Calculated properties

With GFN1-xTB (tight binding), we obtain for wurtzite boron arsenide (ε_[0001] = -1.5%, uniaxial) a calculated band gap of 2.06 eV. Experimentally, unstrained BAs (zincblende, F-43m) has a band gap of 1.83 eV (single crystal, UV-Vis transmission).
Calculations on SrCO3 (strontium carbonate) in R3m with HSE06 yield a calculated band gap of 6.26 eV.
With r2SCAN, we obtain for Ba4OSe3 in R-3m a calculated band gap of 2.27 eV.
With r2SCAN, we obtain for AlSc3O in Pmmm (in the unit cell of Sc3InO) a calculated band gap of 0.00 eV.
Calculations on InAl2B2N5 in Imm2 (-1.5% uniaxial strain along [001]) with DSH yield a calculated band gap of 4.26 eV.
Calculations on Ca2SiGeO6 in Fm-3m with DD-r²SCANH yield a calculated band gap of 5.57 eV.
With HSE06, we obtain for HgCs2GeCl6 in Fm-3m a calculated band gap of 1.41 eV.
Calculations on CsNbBr6 (cesium hexabromoniobate(V)) in R-3m (in the unit cell of CsNbCl6) with SCAN+rVV10 yield a calculated band gap of 1.16 eV.
With HSE06, we obtain for ZnS (zinc sulfide) in P3m1 (-1.5% biaxial strain parallel to (10-10)) a calculated band gap of 3.37 eV. Experimentally, unstrained ZnS (zinc blende, F-43m) has a band gap of 3.68 eV (direct, bulk).
Calculations on BiKSSe in R3m with DD-r²SCANH yield a calculated band gap of 2.26 eV.
With M06-HF, we obtain for RhYLi2O4 in P2/m a calculated band gap of 11.47 eV.
With PBEsol+SOC, we obtain for V2MoMn in F-43m a calculated band gap of 0.00 eV.
With r2SCAN, we obtain for GaCuNiLa in R3m (ε_[1-100] = -3%, uniaxial) a calculated band gap of 0.00 eV.
Calculations on wadsleyite (Mg2SiO4) in Imma with HSE06 yield a calculated band gap of 6.65 eV. Measurements on Mg2SiO4 (forsterite, Pnma) find a band gap of 8.4 eV (single crystal).
Calculations on VO4 in C2/c with HSE06+D3(BJ) yield a calculated band gap of 2.33 eV.
Calculations on PdTeSe in P3m1 with OFR2 yield a calculated band gap of 0.00 eV.
Calculations on Al2NP in Pmc21 (-3% biaxial strain in the (010) plane) with ωB97X yield a calculated band gap of 6.08 eV.
With HSE06, we obtain for BiTiSe2 in P-6m2 a calculated band gap of 0.00 eV.
With r2SCAN, we obtain for Al2AuNaSe4 in I-4 a calculated band gap of 1.40 eV.
With HSE06+D3, we obtain for S (sulfur) in P3221 a calculated band gap of 3.45 eV. Experiment gives S (Fddd) a band gap of 2.6 eV (300 K).
Calculations on InSi3C3N in Pm with M08-HX yield a calculated band gap of 5.51 eV.
With r2SCAN, we obtain for CuAu-I-type PdMn (-0.5% biaxial strain parallel to (001)) a calculated band gap of 0.00 eV.
Calculations on ZnO (zinc oxide) in R3m with optB88-vdW yield a calculated band gap of 0.81 eV. Experimentally, ZnO (P63mc) has a band gap of 3.3 eV (298 K).
Calculations on InAlGa2Sb4 in I-4 with HSE06 yield a calculated band gap of 0.95 eV.
Calculations on Ag2Ba2S2Se in C2/m (+3% (001) biaxial strain, out-of-plane dimension fixed) with HSE06 yield a calculated band gap of 2.00 eV.
Calculations on La2YLuPSbBi2 in Pm with PBEsol yield a calculated band gap of 0.00 eV.
Calculations on MoTi4S5Se5 in P3m1 with HSE06 yield a calculated band gap of 0.00 eV.
Calculations on Ca2GeTe2F2 in P-4m2 with PBEsol+SOC yield a calculated band gap of 0.66 eV.
Calculations on CdPb6STe6 in R3m with TASK yield a calculated band gap of 1.29 eV.
With PBE0-1/3, we obtain for Lu2O2HF in R3m a calculated band gap of 7.16 eV.
With GLLB-SC, we obtain for Ga2BN2P in Imm2 a calculated band gap of 2.08 eV.
With HSE06, we obtain for PbCaSr2Te4 in P2/m (ε_[001] = +1.5%, uniaxial) a calculated band gap of 2.76 eV.